First-principles data

compound; space group; case; method; result; experiment
In₅Ga₂Sb₇; R3m; -; GGA-PBE; cell volume per atom 34.7 Å^3/atom; -
ZrO2; Pbcn; -; r²SCAN+rVV10; calculated E_gap 4.82 eV; ZrO2 (P21/c): band gap = 5.5 eV
HfSSe; P3m1; +1.5% biaxial strain in the (0001) plane; r²SCAN+D3(BJ); cell volume per atom 24.2 Å^3/atom; -
Ga₂TeSe; P6̄m2; -3% biaxial strain in the (0001) plane; HSE06@PBE; calculated E_gap 1.04 eV; GaTe0.5Se0.5 (alloy, monoclinic, C2/m): band gap = 1.8 eV (nanostructure, photoluminescence)
Ti4PtSi3; Pm; -1.5% uniaxial strain along [001]; GGA-PBE; "electronic DOS in a window of about ±0.2 eV centered on the Fermi energy 0.796 states/eV per atom; ΔE vs. the undeformed cell 1.336 meV atom⁻¹; σ_uniaxial (tensile > 0) -1.627 GPa"; -
YAlS₃; Pm3̄m; at 2.5 GPa; r2SCAN meta-GGA; "cell length a 4.565 Å; mass density 3.701 g/cm^3; mean distance to the closest neighbouring atom 2.472 Å; shortest interatomic distance involving Al 2.283 Å"; -
WMoO6; -; sheet, +1.5% biaxial strain in its plane; GGA-PBE; calculated lowest direct band-gap energy E_dir 2.596 eV; -
NbWMo₂S₈; P3m1; -; PBE+D3(BJ); formation energy -1.02 eV per atom; -
ScBN₂; R3m; -; GW (G₀W₀@PBE); calculated E_gap 3.55 eV; -
Li4CoZnIn2; R3m; +1.6% biaxial strain in the (10-10) plane; WC; "electronic DOS in a window of about ±0.2 eV centered on the Fermi energy 0.471 states/eV per atom; ΔE vs. the undeformed cell 2.977 meV atom⁻¹; average in-plane normal stress (+ tensile, − compressive) 1.781 GPa"; -
Al₂PSb; P3m1; on the lattice of Al2AsSb; PET-MAD-S 1.6+D3(BJ) (machine-learned potential); frequency of the lowest Γ-point optical mode (negative values denote imaginary frequencies) 81.32 cm⁻¹; -
HgZn₃S₄; P4̄m2; +1.2% biaxial strain in the (001) plane; CHGNet 0.3.0 (machine-learned potential); frequency of the lowest Γ-point optical mode (negative values denote imaginary frequencies) 37.51 cm⁻¹; -